With vdW-DF2, we obtain for Al₂ScN₃ (space group P3m1, trigonal) (+3% [1-100] uniaxial strain) a calculated band gap of 3.12 eV.
Measurements on Sb2SeTe2 (alloy, R-3m) find a band gap of 0.24 eV (300 K, infrared transmission). With DFT-HSE06, we obtain for Sb₂SeTe₂ (space group R3m, rhombohedral) a calculated smallest direct gap of 0.327 eV.
Calculations on FeNbSe₄ (space group P-6m2, hexagonal) with DFT-r2SCAN (remark: doubtful: it includes the strain energy of another functional's geometry) yield a formation energy of -0.55 eV per atom.
With DFT (LDA), we obtain for breithauptite (NiSb) (space group P6₃/mmc, hexagonal) (-1% [0001] uniaxial strain) a lowest optical phonon at the zone centre (negative if imaginary) of 136.3 cm⁻¹.
With DFT-r2SCAN, we obtain for HfTiMo2Si4 (space group Pm) (remark: doubtful: it includes the strain energy of another functional's geometry) a formation energy of -0.53 eV per atom.
Calculations on wurtzite InP (space group P63mc) (+1.2% uniaxial strain along [0001]) with DFT (LDA) yield an energy relative to the unstrained cell of 1.337 meV/atom and a uniaxial stress, positive in tension of 1.435 GPa.
With DFT (LDA), we obtain for cubic TaN a density of states within about 0.2 eV of the Fermi level of 0.412 states/eV per atom.
Calculations on In₇As₆Sb (space group I-4m2, tetragonal) with GFN1-xTB (tight binding) yield a volume of 29.0 Å³ per atom.